Simulation summary

formula & symmetry & case & lab value & method & V/N [Å3/atom] \\
\hline
tetragonal Sr₂FeOsO₆ & P4/mmm, tetragonal & - & - & r2SCAN+U & 12.2 \\
tetragonal Ti₂TcHg & P4/mmm, tetragonal & - & - & r²SCAN & 16.6 \\
orthorhombic Li₂MnO₂ & Immm, orthorhombic & - & Li2MnO2 (P-3m1): volume = 9.38 Å³/atom (diffraction) & HSE06 & 9.8 \\
monoclinic RbCu₃Br₄ & P2, monoclinic & - & - & r²SCAN & 28.3 \\
tetragonal Ni₁₂Si₅ & I4/m, tetragonal & - & - & r²SCAN & 11.0 \\
1T-chromium diselenide & - & - & - & r2SCAN+rVV10 & 20.2 \\
Rh2PtAl2 & P4/mmm & - & - & r²SCAN & 13.7 \\
BaSO4 & I-42m & - & BaSO4 (Pnma): volume = 14.45 Å³/atom (diffraction) & PBE & 17.2 \\
tetragonal TiFeNiAl & P4/nmm, tetragonal & - & - & r²SCAN & 12.2 \\
orthorhombic BaTe₂O₆ & Cmcm, orthorhombic & - & - & r2SCAN+rVV10 & 14.5 \\
C3HN2Br2 & P-1 & no spin & - & r2SCAN+D4 & 18.0 \\
hexagonal CoPd₃Pt₂ & P-62m, hexagonal & - & - & r²SCAN & 14.6 \\